{"formula": "Cu₂Nb₈O₂₁", "sg": "C2/m, No. 12", "xc": "HSE06", "volume per atom [Å^3/atom]": 10.9, "lab value": "volume 10.94 Å³/atom (223 K, diffraction)"}
{"formula": "PbCd5O4(BO3)2", "sg": "Pnma", "xc": "r2SCAN", "elastic shear modulus [GPa]": 40, "modulus of elasticity in tension [GPa]": 109}
{"formula": "BiSb₃Te₆", "sg": "R3̄m, No. 166", "xc": "HSE06", "calculated VBM–CBM gap [eV]": 0.57, "lab value": "BiSb3Te6 (alloy, R-3m): band gap 0.17 eV (FTIR absorption edge)"}
{"formula": "SrTa2O6", "sg": "P-31m", "case": "(10-11) surface, against: SiC", "xc": "HSE06, as a correction to r2SCAN", "remark": "about 2.2 eV less on a face of like energy", "ionisation potential at the HSE06 level [eV]": 8.34, "HSE06 electron affinity [eV]": 2.24}
{"formula": "TiW₇Se₈S₈", "sg": "P3m1, No. 156", "xc": "r2SCAN+D4", "volume per atom [Å^3/atom]": 19.6}
{"formula": "Sm₂ScAu₃Sb₄", "sg": "I4̄2d, No. 122", "xc": "r2SCAN", "volume per atom [Å^3/atom]": 24.2}
{"formula": "Cs₃TaS₄", "sg": "Pnma, No. 62", "xc": "G₀W₀@r2SCAN", "minimum over k of Ec(k) − Ev(k) in r2SCAN-based G0W0 [eV]": 4.88, "G₀W₀/r²SCAN gap difference Eg(direct) − Eg(fundamental) [eV]": 0.00}
{"formula": "vaterite-type yttrium borate", "sg": "C2/c, No. 15", "case": "carriers: electrons", "xc": "HSE06 with spin-orbit coupling where it matters, over all directions", "average electron effective mass [mₑ]": 1.77}
{"formula": "TiW₄C₅", "sg": "Amm2, No. 38", "xc": "r2SCAN", "E_f [eV atom⁻¹]": -0.13}
{"formula": "Cs₂CaF₄", "sg": "I4/mmm, No. 139", "xc": "r2SCAN+rVV10", "mass per unit volume [g/cm³]": 4.33, "decomposition energy ΔEd (compound minus competing phases) [meV/atom]": -1, "crystal binding energy relative to isolated atoms [eV atom⁻¹]": 4.59}
{"formula": "CsSi₂BO₆", "sg": "I4₁/acd, No. 142", "xc": "HSE06", "calculated VBM–CBM gap [eV]": 7.17}
{"formula": "Cs₂Li₂CuGaSe₄(131) surface", "sg": "C222, No. 21", "xc": "r2SCAN", "remark": "may be polar", "surface formation energy [J/m2]": 0.31}
{"formula": "Cd₂Ti₄N₃", "sg": "R3̄m, No. 166", "xc": "r2SCAN", "magnetic moment [Bohr magnetons per atom]": 0.00}
{"formula": "Ca3PbS4", "sg": "I-43m", "xc": "r2SCAN", "E_f [eV atom⁻¹]": -2.00}
{"formula": "awaruite (FeNi₃)", "case": "element: Fe", "xc": "r2SCAN, calibrated", "Mössbauer isomer shift (IS) of iron-57 [mm/s]": -0.06}
{"formula": "HfFe₂Co₃", "sg": "P3̄m1, No. 164", "xc": "r2SCAN", "highest magnetic moment on any atom [μB]": 3.15, "saturation magnetization [T]": 1.58, "absolute value of the spin polarization at EF [%]": 17, "min(E_non-FM) − EFM [meV per magnetic atom]": 72}
{"formula": "Y3GaS2", "sg": "Immm", "case": "(001) surface", "xc": "r2SCAN", "work function φ [eV]": 3.27}
{"formula": "Nb₂W₅C₄O₂N₂", "sg": "P6₃/mmc, No. 194", "xc": "r2SCAN", "E_f [eV atom⁻¹]": -0.82}
{"formula": "Cs₂Rb₂BaSrTh₂O₈", "sg": "P2, No. 3", "xc": "HSE06", "calculated VBM–CBM gap [eV]": 4.38}
{"formula": "(NH₄)₃Zn₅In₂F₁₅", "sg": "C2, No. 5", "xc": "r2SCAN", "calculated VBM–CBM gap [eV]": 3.48}
{"formula": "Li₂ThTe₃(010) surface", "sg": "Fddd, No. 70", "case": "slab: large", "xc": "the study of adsorption in HSE06 (starting from r2SCAN's structures)", "HSE06 adsorption energy of CO [eV]": -0.50}
{"formula": "Rb3SrIO6", "sg": "R-3c", "xc": "r2SCAN", "E_f [eV atom⁻¹]": -1.59}
{"formula": "Ca₇Ag₂₄BeF₄₈", "sg": "Cm, No. 8", "xc": "HSE06", "calculated VBM–CBM gap [eV]": 0.52}
{"formula": "LiSr2OsO6", "sg": "I4/m", "case": "(112) surface", "xc": "r2SCAN", "work function φ [eV]": 4.71}
{"formula": "Co₂ZnSi", "sg": "P4/mmm, No. 123", "xc": "r2SCAN", "mass per unit volume [g/cm³]": 8.05, "decomposition energy ΔEd (compound minus competing phases) [meV/atom]": -2, "crystal binding energy relative to isolated atoms [eV atom⁻¹]": 4.15, "density of states at the Fermi energy [per eV per atom]": 0.24}
{"formula": "Li2SrC3", "sg": "I4/mmm", "xc": "r2SCAN", "E_f [eV atom⁻¹]": -0.18}
{"formula": "Ag₁₆In₁₆TeSe₁₆S₁₅", "sg": "P1, No. 1", "xc": "HSEsol", "calculated VBM–CBM gap [eV]": 1.14}
{"formula": "Pb7PdTi16O40", "sg": "Amm2", "xc": "r2SCANh", "E_f [eV atom⁻¹]": -2.79}
{"formula": "Ag6Be2GaSn2MoTe12", "sg": "Fmm2", "xc": "r2SCAN+rVV10", "remark": "the magnetic order is undecided", "highest magnetic moment on any atom [μB]": 0.74, "saturation magnetization [T]": 0.01, "absolute value of the spin polarization at EF [%]": 64, "min(E_non-FM) − EFM [meV per magnetic atom]": 1}
{"formula": "Ca4Fe14O25", "sg": "R32", "case": "(10-17) surface", "xc": "r2SCAN+U", "surface formation energy [J/m2]": 1.29}
{"formula": "Mg₇GeSe₂S₆", "sg": "Fm3̄m, No. 225", "xc": "r2SCAN+rVV10", "mass per unit volume [g/cm³]": 3.32, "decomposition energy ΔEd (compound minus competing phases) [meV/atom]": 71, "crystal binding energy relative to isolated atoms [eV atom⁻¹]": 3.96}
{"formula": "MgPdSn(111) surface", "sg": "F4̄3m, No. 216", "xc": "r2SCAN", "surface formation energy [J/m2]": 0.93}